Computed values

compound; symmetry; system; observed; functional; remark; calculated band gap [eV]
ZnIr2Se4; Fd-3m; -; -; HSE06; -; 1.67
ordered In0.5Ga0.5S; P2_1/m; biaxially strained by +0.8% in the (010) plane; -; r2SCANh; -; 1.69
ordered Hg0.2Zn0.8S0.2Se0.8; R3m; biaxially strained by +0.5% in the (10-10) plane; -; CAM-B3LYP; -; 3.58
ordered Mg0.5Hg0.5S; Pmn2_1; -; -; M06-SX; -; 2.05
ordered GaAs0.875Sb0.125; P-4m2; in the unit cell of In8As7Sb; -; HSE06; -; 0.00
tetragonal potassium azide; -; uniaxial [100] strain of -3%, laterally clamped; -; GW (G₀W₀@HSE06); -; 7.60
NbRu4Zn2Ge; P4/mmm; -; -; AM05; -; 0.00
Cd2Sn2As2BiSb; C2; -; -; OFR2; doubtful: the gap is so narrow that the bands may be crossed or inverted; 0.03
NiV2Si2; Immm; -; -; HISS; -; 0.00
hexagonal gadolinium oxysulphide; -; -; optical gap 4.6 eV (roughly, at an unstated temperature); HISS; -; 4.33
Al3NP2; Imm2; P = 15 GPa; -; B1WC; -; 0.75
ordered BaSe0.25S0.5Te0.25; Pmmm; under uniaxial strain of +1% in the [001] direction; -; LDA; -; 1.64
ordered Mg0.25Cd0.25Hg0.5Te; P3m1; -; -; r2SCAN-L; -; 0.28
Ga2MgGeN4; I-4; -; -; LDA; -; 2.08
Ga3In4P3As4; R3m; uniaxial [0001] strain of +3%, laterally clamped; -; HSE06; -; 0.43
MoCu2; P6/mmm; -; -; HSE06; -; 0.00